DFT results

| Compound | Symmetry | Theory | Result | lab value |
|---|---|---|---|---|
| monoclinic La2CdPdO6 | P21/c, #14 | hybrid DFT (HSE06) | computed E_g^dir 3.03 eV; computed energy gap including spin-orbit interaction 2.99 eV; volumetric mass density 7.32 g/cc; energy above the lowest-energy combination of other phases -2 meV per atom | - |
| monoclinic RbCrTiV2O8 | Cm, #8 | r²SCAN+U | computed E_g^dir 1.21 eV | - |
| trigonal BaIr2P2 | P3221, #154 | hybrid DFT (HSE06) | computed E_g^dir 0.49 eV | - |
| rhombohedral Al3SnGeSb3 | R3m, #160 | hybrid DFT (HSE06) | computed E_g^dir 0.92 eV | - |
| PbSnW2O8 | P21 | hybrid DFT (HSE06) | computed E_g^dir 4.69 eV; computed energy gap including spin-orbit interaction 4.21 eV | - |
| α-GeSe | Pnma | hybrid DFT (HSE06) | computed E_g^dir 1.36 eV | smallest direct gap 1.21 eV (orthorhombic layered, 300 K, photoreflectance) |
| monoclinic NaAgCu2O4 | C2/m, #12 | hybrid DFT (HSE06) | computed E_g^dir 1.92 eV; volumetric mass density 5.41 g/cc; energy above the lowest-energy combination of other phases 60 meV per atom | - |
| orthorhombic TlCuHfTe3 | Pnma, #62 | hybrid DFT (HSE06) | computed E_g^dir 0.64 eV | - |